Simulation summary

Calculations on Ba2SrCl6 in P-3m1, #164 with r2SCAN+rVV10 yield a theoretical energy band gap of 5.83 eV. With r2SCAN, we obtain for Ba4MnOS4 in P4/nmm, #129 a theoretical energy band gap of 1.39 eV. Calculations on SiB2O5 in Cc with HSE06 yield a theoretical energy band gap of 7.16 eV. Calculations on aluminum oxyfluoride in Pmmn, #59 with HSE06+D3 yield a theoretical energy band gap of 7.81 eV. Calculations on VFe2B2 in Pmma with r2SCAN yield a theoretical energy band gap of 0.00 eV. With r2SCAN+rVV10, we obtain for KMo2Br7 in Pmmn, #59 a theoretical energy band gap of 1.40 eV. With r2SCAN+rVV10, we obtain for Mo2CdAs2 in R-3, #148 a theoretical energy band gap of 0.00 eV. With DD-RSH-CAM with spin-orbit coupling, we obtain for Cs4AgH3 in Pm-3m, #221 a theoretical energy band gap of 1.94 eV. Calculations on ordered BaMg1.5Cd0.5Sb2 in C222, #21 with HSE06 yield a theoretical energy band gap of 0.62 eV. Calculations on Li2HgBr4 in I-4 with HSEsol yield a theoretical energy band gap of 3.66 eV. Calculations on Bi2ThO3F4 in P6_3/mmc, #194 with r2SCAN yield a theoretical energy band gap of 3.42 eV. Calculations on NaAlTe2 in P3121 with HSEsol yield a theoretical energy band gap of 2.91 eV. Calculations on CsAgCl2 in P4/nmm, #129 with r2SCAN yield a theoretical energy band gap of 2.84 eV. Measurements on CsAgCl2 (Cmcm) find an optical gap of 4.38 eV (powder, indirect, microcrystals grown with NaCl additive (Na/Ag = 0.5), Tauc plot). Calculations on Sc2TiCo2 in I4/mmm, #139 with PBE yield a theoretical energy band gap of 0.00 eV. Calculations on SrCdO2 in Pmmm, #47 with HSE06 yield a theoretical energy band gap of 2.48 eV. Calculations on LiSnTeI in P3m1 with HSE06 yield a theoretical energy band gap of 0.77 eV. Calculations on tantalum oxytrifluoride in I4/m, #87 with HSE06 yield a theoretical energy band gap of 4.63 eV. With HSE06, we obtain for Cd2P2Se6 in R-3 a theoretical energy band gap of 2.12 eV. In experiments on it, the band gap is 2.28 eV (rhombohedral). Calculations on LaScTe3 in Pnma, #62 with BEEF-vdW yield a theoretical energy band gap of 0.71 eV. Calculations on Fe4O5 in Cmcm, #63 with r2SCAN+U yield a theoretical energy band gap of 0.00 eV. With HSE06, we obtain for TiFeH4 in R-3m, #166 a theoretical energy band gap of 0.00 eV. Calculations on Ba2La2ZnW2O12 in R-3, #148 with HSE06 yield a theoretical energy band gap of 4.75 eV. Measurements on Ba2La2ZnW2O12 (R-3) find a band gap of 3.75 eV (powder, diffuse reflectance). With r2SCAN, we obtain for CsHfF5 in Pnma a theoretical energy band gap of 7.76 eV. With r2SCAN+rVV10, we obtain for CoAuSe2Br4 in Fdd2, #43 a theoretical energy band gap of 0.77 eV.